- Li3InMn2O6 (C2/m): PBE+U maximum local spin moment 3.850 μ_B
- zinc-blende GaN, biaxial ε∥ = +1.2%, (001) plane: PBE+D3(BJ)-ATM (remark: without LO-TO splitting) top zone-centre optical mode 524 cm^-1 [expt.: unstrained GaN (F-43m): highest zone-centre phonon 552 cm⁻¹]
- Cs₂AgBiBr₆ (Fm3̄m), under uniaxial strain of -2.25% in the [111] direction: GLLB-SC hole effective mass (harmonic mean over directions) 0.395 m0
- WMo₃S₈ (P6̄m2), under uniaxial strain of -0.75% in the [112̄0] direction: PBE+D3(BJ) lattice parameter along the a axis 3.147 Å, lattice parameter c 24.18 Å, D_calc 5.855 g/cc, average nearest-neighbor distance ⟨dNN⟩ 2.397 Å, shortest Mo–X distance (X in the first shell) 2.395 Å, d_max from Mo to its first coordination shell 2.402 Å
- MnS (R3̄m): PET-OMat-S (machine-learned potential) volume 15 A^3/atom [expt.: MnS (F-43m): volume 21.95 Å³/atom (diffraction)]
- MgGeSn2O6 (R3): LDA+U hole effective mass (harmonic mean over directions) 1.897 m0
- Zn₂Br₃I (P6̄m2): DFT (LDA) formation enthalpy -0.8 eV per atom
- B5AlN5P (P3m1): DFT (PBEsol) D_calc 3.351 g/cc, average nearest-neighbor distance ⟨dNN⟩ 1.613 Å, lattice parameter along the a axis 2.748 Å, lattice parameter c 13.79 Å, mean first-shell distance at the B site 1.640 Å
- YAgF4 (R-3m): SevenNet-0 (machine-learned potential) formation enthalpy -3.0 eV per atom
- Pb₄S₃Te (Cm): DFT (PBEsol) D_calc 6.553 g/cc, average nearest-neighbor distance ⟨dNN⟩ 2.828 Å, lattice parameter along the a axis 15.60 Å, b 4.467 Å, lattice parameter c 9.798 Å, cell angle beta (conventional cell) 128.6 degrees
- WPF (P-6m2): PBE+D3(BJ) volume 15 A^3/atom
- MnSnN2 (C2/m), +1.6% biaxial strain in the (010) plane: MACE-MPA-0 (machine-learned potential) strain-induced change in total energy 3.272 meV atom⁻¹, half-trace of the in-plane stress tensor (compression negative) 2.705 GPa
- Pr₂Mn₂RuIn₉ (Cmcm): DFT (PBE) formation enthalpy -0.2 eV per atom
- Ti₂CuAl (P4/mmm): MACE-MPA-0 (machine-learned potential) volume 15 A^3/atom
- Cu₂CN₂ (I4/mmm), (100) biaxial strain, ε∥ = -2.25%, ε⊥ = 0: DFT (PBEsol) ⟨ε∞⟩ 6.848, n∞ (orientational average) 2.617
- W2Se3S, sheet: DFT (PBEsol) (remark: doubtful) EA 3.4 eV
- NaLaBiI (P4/mmm): hybrid DFT (HSE06) calculated min. direct gap 0.218 eV
- Ir₂NiCuAl₄ (Cmmm): SevenNet-0 (machine-learned potential) (remark: doubtful: it relaxed to a cell whose proportions differ from the given one's by over 8%) formation enthalpy -0.7 eV per atom
- HfTi₃Si₄ (Pm), biaxial ε∥ = +0.75%, (001) plane: DFT (PBE) volume 16 A^3/atom
- AgInBi2 (Immm), -2% biaxial strain in the (001) plane: PET-OMAD-S (machine-learned potential) strain-induced change in total energy 3.720 meV atom⁻¹, half-trace of the in-plane stress tensor (compression negative) -1.128 GPa
- InGaSe₂, two-dimensional crystal, uniaxial Δa/a0 = +0.8%, with a the shortest lattice vector: PET-MAD-S 1.6 (machine-learned potential) strain-induced change in total energy 0.389 meV atom⁻¹, uniaxial stress (tension positive) 0.471 N/m
- Cd₃Hg₃S₄Se₂ (Cm): DFT (PBE) (remark: doubtful: it includes the strain energy of another functional's geometry) formation enthalpy -0.4 eV per atom
- Sc3Ge2N3O4 (I-4m2): hybrid DFT (HSE06) calculated band gap 2.5 eV
- Pb₃S₂Se (P3̄m1): LAK (remark: doubtful) hole effective mass (harmonic mean over directions) 0.170 m0